| formula | symmetry | case | functional | remark | result | observed |
|---|---|---|---|---|---|---|
| Pt3Ni2In | #123 | - | DFT-HSE06 | - | calculated band gap Eg 0.00 eV | - |
| La2CuSi3 | #187 | - | DFT-HSE06 | - | calculated band gap Eg 0.00 eV | - |
| Zr2TiAg3Zn3In3 | #35 | - | DFT-PBEsol | - | ΔHf -0.19 eV/atom | - |
| TaGe2 | #70 | - | BLYP | - | calculated band gap Eg 0.00 eV | TaGe2 (C40, P6222): band gap 0 eV (a metal, no gap) |
| ordered In0.5Al0.5As0.25Sb0.75 | #115 | - | DFT (LDA) | - | G_VRH 27.36 GPa; modulus of elasticity (Hill average) 70.55 GPa; C11 99.03 GPa; C12 26.91 GPa; C13 43.29 GPa | - |
| Cu2AsTe | P-6m2 | - | mBEEF | - | mean atomic volume 17.4 Å^3/atom | - |
| LaRhGe3 | #107 | fixed LaCoGe3 cell | mBEEF | - | electronic DOS in a window of about ±0.2 eV centered on the Fermi energy 0.299 states/eV per atom | - |
| Ti6LiZn2Sn3 | #12 | - | PET-OMat-S (machine-learned potential) | - | aggregate shear-wave velocity VS 2.930 km/s; elastic-constant Debye temperature TD 375.0 K | - |
| RbTlIn2Cl4 | #10 | (010) plane strained biaxially by +2.4% | DFT-PBEsol | without LO-TO splitting | top zone-centre optical mode 150 cm⁻¹ | - |
| Sr2ThLi2Se5 | #12 | fixed Sr2ThLi2S5 cell | DFT-r2SCAN | without LO-TO splitting | top zone-centre optical mode 465 cm⁻¹ | - |
| BaPbSn2F8 | #44 | - | DFT-HSE06 | - | mean atomic volume 18.9 Å^3/atom | - |
| Ti3Mo4 | #166 | - | DFT-r2SCAN | - | ΔHf -0.11 eV/atom | - |
| Al7P2As3Sb2 | #160 | +3% biaxial strain in (10-10), no Poisson relaxation | DFT-r2SCAN | - | avg. NN distance rNN 2.503 Å; smallest first-neighbour distance of phosphorus 2.427 Å; distance from phosphorus to the furthest atom in its first coordination sphere 2.514 Å | - |
| Ca3Cu2Zn2P4 | #164 | - | DFT-r2SCAN | without LO-TO splitting | top zone-centre optical mode 322 cm⁻¹ | - |
| MoAs | P-6m2 | -2% uniaxial strain along [0001] | DFT-r2SCAN | - | mean lateral strain ε_lat 0.726 % | - |
| ordered Mg0.125Zn0.875O | #156 | - | DFT-r2SCAN | - | ΔHf -1.79 eV/atom | - |
| Hg2SiSeS3 | #1 | - | DFT-r2SCAN | without LO-TO splitting | top zone-centre optical mode 505 cm⁻¹ | - |
| Ba5Sb3P | #36 | - | DFT-r2SCAN | doubtful | static dielectric constant ε0 21.0 | - |
| BaCdBO3F | #174 | - | DFT-r2SCAN | - | calculated band gap Eg 3.24 eV | - |
| chalcopyrite CuAlS2 | - | - | DFT-PBEsol | - | ΔHf -0.84 eV/atom | - |
| In2GaAl3P6 | P-4m2 | - | DFT (LDA) | doubtful | CBM effective mass 0.35 m0 | - |
| HgPb2I4 | C2/m | - | DFT-PBEsol | - | ΔHf -0.65 eV/atom | - |
| Na6H4IBr | #12 | - | PET-OMat-S (machine-learned potential) | without LO-TO splitting | top zone-centre optical mode 742 cm⁻¹ | - |
| stannite Cu2ZnGeSe4 | - | - | DFT-r2SCAN | doubtful | κl,avg (300 K) 6.849 W m-1 K-1; lattice thermal conductivity κ⊥ (normal to c) at 300 K 7.104 W m-1 K-1; c-axis lattice thermal conductivity at 300 K 6.337 W m-1 K-1; isotopically pure lattice thermal conductivity κ_pure at 300 K, averaged over x, y and z 6.944 W m-1 K-1 | Cu2ZnGeSe4 (phase not stated): thermal conductivity 3.21 W/(m K) (300 K) |
| Pt2AgCu5 | #139 | - | DFT-PBEsol | - | B0 189 GPa | - |
| HfSn2S4Se2 | Cm | -1.2% biaxial strain in the (001) plane | r²SCAN+D3(BJ) | - | mean atomic volume 23.7 Å^3/atom | - |
| BiSeBr | #186 | - | RS-DDH+SOC | - | calculated minimum direct energy gap 1.205 eV | BiSeBr (Pnma): smallest direct gap 1.54 eV (film, room-temperature photoluminescence peak) |
| Fe2GaB2 | P2/m | - | OFR2 | - | electronic DOS in a window of about ±0.4 eV centered on the Fermi energy 0.339 states/eV per atom; DOS spin polarization near EF -2.01 %; highest spin magnetic moment among all atomic sites 1.431 Bohr magnetons | - |
| hexagonal LiIO3 | - | - | DFT-r2SCAN | - | mean atomic volume 13.4 Å^3/atom | volume 13.44 Å³/atom (diffraction) |
| CSi2 | P2/m | - | DFT-PBEsol | - | electronic DOS in a window of about ±0.4 eV centered on the Fermi energy 0.174 states/eV per atom | - |
| Zr3IrZnNiAl3 | #174 | - | DFT-r2SCAN | - | ΔHf -0.77 eV/atom | - |
| SrBi2O4 | #12 | (100) plane strained biaxially by +0.75% | HSE06+D3(BJ) | - | calculated minimum direct energy gap 3.804 eV; E(ε) − E(0) 0.589 meV/atom; average in-plane normal stress (+ tensile, − compressive) 0.723 GPa | - |